First-principles data

At the HSEsol level, AuRbI$_3$ (I4/mmm, No. 139) shows a theoretical band gap of 0.96 eV. In experiments on AuRbI3 (distorted double perovskite, monoclinic, C2/m), the band gap is 1.11 eV (powder absorption spectroscopy). At the DD-r2SCANH with spin-orbit coupling level, Ba$_4$Sb$_2$O (I4mm, No. 107) shows a theoretical band gap of 1.26 eV. According to HSE06, NbOI3 (P-421m) has a theoretical band gap of 1.42 eV. According to HSE06+D3, rutile MnF$_2$ has a theoretical band gap of 4.82 eV. In the lab, MnF2 (P42/mnm) shows a band gap of 9.0 eV (rutile). According to HSE06, Pt$_3$Tl$_2$O$_4$ (I4/mmm, No. 139) has a theoretical band gap of 0.33 eV. At the DD-r2SCANH with spin-orbit coupling level, SnPb$_2$F$_6$ (Imm2, No. 44) shows a theoretical band gap of 5.68 eV. According to r2SCAN+U, MoBeF$_6$ (R$\bar{3}$, No. 148) has a theoretical band gap of 1.94 eV. According to HSE06, Mn$_2$MgN$_2$ (C2/m, No. 12) has a theoretical band gap of 0.00 eV. At the r2SCAN level, Al$_2$RhTh (Cmcm, No. 63) shows a theoretical band gap of 0.00 eV. At the HSE06 level, Lu$_2$TaO$_6$H (Pc, No. 7) shows a theoretical band gap of 5.73 eV. At the r2SCAN level, AgRaO$_2$ (P4/mmm, No. 123) shows a theoretical band gap of 0.00 eV. According to r2SCAN+U+rVV10, Sc$_2$MnNiO$_6$ (P2$_1$/c, No. 14) has a theoretical band gap of 2.17 eV. According to an optimally tuned hybrid, Na$_2$SiO$_3$ (Cmc2$_1$, No. 36) has a theoretical band gap of 8.02 eV. According to r2SCAN, wulfenite (PbMoO4) (I41/a) has a theoretical band gap of 2.99 eV. At the HSE06 level, As2S3 (P4132) shows a theoretical band gap of 3.42 eV. Measurements on As2S3 (amorphous) find an optical gap of 2.34 eV (optical absorption). According to HSEsol, SrCaP2Se6 (Pc) has a theoretical band gap of 3.18 eV.